First-principles data

Li<sub>6</sub>BBiN<sub>2</sub> [Cmmm, #65]; DFT (r2SCAN); volume per atom 13 Å³/atom
K<sub>2</sub>Ni<sub>2</sub>(SeO<sub>3</sub>)<sub>3</sub> [R3m, #160]; DFT (r2SCAN); volume per atom 14 Å³/atom
V<sub>7</sub>S<sub>8</sub> [P-3m1, #164]; DFT-PBE; volume per atom 15 Å³/atom
Ag<sub>12</sub>Te<sub>5</sub>S<sub>2</sub> [P-3m1, #164]; DFT-PBE; volume per atom 23 Å³/atom
KCd<sub>4</sub>As<sub>3</sub> [R-3m, #166]; r2SCAN+rVV10; volume per atom 26 Å³/atom [experiment: volume 25.91 Å³/atom (200 K, diffraction)]
GdSeI [Pmmn]; r2SCAN+rVV10; volume per atom 36 Å³/atom
NaB2F7 [C2]; DFT-PBE; volume per atom 14 Å³/atom
TaNiIr<sub>2</sub> [Ama2, #40]; DFT (r2SCAN); volume per atom 14 Å³/atom
dichromium pentafluoride [C2/c, #15]; r2SCAN+U; volume per atom 13 Å³/atom [experiment: volume 12.85 Å³/atom (diffraction)]
SrSnSiO<sub>5</sub> [C2/c, #15]; DFT (r2SCAN); volume per atom 13 Å³/atom
CaHo<sub>2</sub>Te<sub>4</sub> [R-3m, #166]; DFT-PBE; volume per atom 35 Å³/atom
EuBeSi [P63/mmc]; DFT (r2SCAN); volume per atom 20 Å³/atom
MgReC<sub>2</sub> [P6<sub>3</sub>/mmc, #194]; DFT (r2SCAN); volume per atom 10 Å³/atom
Cu<sub>2</sub>HfTe<sub>3</sub> [C2/m, #12]; r2SCAN+rVV10; volume per atom 25 Å³/atom [experiment: volume 24.42 Å³/atom (diffraction)]
Li2ZnO2 [Pna21]; DFT (r2SCAN); volume per atom 9 Å³/atom
gadolinium orthochromite [Pnma, #62]; DFT-PBE; volume per atom 11 Å³/atom [experiment: volume 11.13 Å³/atom (diffraction)]